Calculated properties

| compound | space group | case | method | remark | result | observed |
|---|---|---|---|---|---|---|
| SnPb2S2Te | #164 | - | SCAN | - | average volume per atom 28.2 Å³/atom | - |
| Ni2In-type dimagnesium stannide | - | - | HSE06 | - | theoretical bandgap energy 0.00 eV | Mg2Sn (antifluorite, Fm-3m): band gap = 0.36 eV (0 K) |
| 2H-tungsten(IV) selenide | - | - | HSEsol | - | theoretical bandgap energy 1.43 eV | band gap = 1.2 eV (n-type) |
| AlGa2InN2Sb2 | #6 | - | RPA@r2SCAN | - | formation energy from the elements -0.09 eV per atom | - |
| wolframite nickel(II) tungstate | - | biaxially strained by +1% in the (001) plane | HSE06 | not the ground state | theoretical bandgap energy 3.69 eV | unstrained NiWO4 (monoclinic wolframite, P2/c): band gap = 3.0 eV (powder, 300 K, optical absorption) |
| Rh3Ga | Pm-3m | - | MACE-MPA-0 (machine-learned potential) | - | bulk elastic modulus 225 GPa | - |
| Cu2ZrGe | #194 | - | PBEsol | - | single-crystal elastic constant C33 243.2 GPa; single-crystal elastic constant C44 70.96 GPa; Poisson's ratio (Voigt–Reuss–Hill average) 0.337; polycrystalline P-wave velocity 5.181 km/s; polycrystalline shear wave velocity 2.568 km/s; elastic Debye temperature θ_D 349.1 K | - |
| GaIn2PAs2 | #8 | - | SevenNet-l3i5+D3(BJ) (machine-learned potential) | - | average volume per atom 25.7 Å³/atom | - |